Simulation summary

We ran MS2 on YCuPbS<sub>3</sub> (yttrium copper lead sulfide) [P2<sub>1</sub>/m] and found that its calculated smallest direct gap is 1.816 eV. When AgAlTe<sub>2</sub> (silver aluminum telluride) [Pna2<sub>1</sub>] is calculated with r²SCAN+rVV10, the calculated smallest direct gap is 1.784 eV. In the lab, AgAlTe2 (I-42d) shows a band gap of 2.35 eV. When C<sub>20</sub>H<sub>10</sub>N<sub>4</sub>S<sub>2</sub> [P-1] (under an applied pressure of 3 GPa) is calculated with r²SCAN+D3(BJ), the calculated smallest direct gap is 0.860 eV. We ran OFR2 on SrPbMo<sub>2</sub>O<sub>8</sub> (strontium lead molybdenum oxide) [I-4] (+0.8% [001] uniaxial strain) and found that its calculated smallest direct gap is 3.293 eV. When intermetallic TiRuAl<sub>2</sub> [F-43m] ((111)-plane biaxial strain: +0.75%) is calculated with ωB97X, the calculated smallest direct gap is 4.532 eV. We ran sX-LDA on CaMgYTaO<sub>6</sub> [F-43m] and found that its calculated smallest direct gap is 4.499 eV. We ran HSE06+D3 on C<sub>2</sub>ZnN<sub>2</sub>Te<sub>2</sub> [C2/m] (under an applied pressure of 0.5 GPa) and found that its calculated smallest direct gap is 2.206 eV. When MgGaAlSe<sub>3</sub>Te [P1] is calculated with PBEsol, the calculated smallest direct gap is 1.951 eV.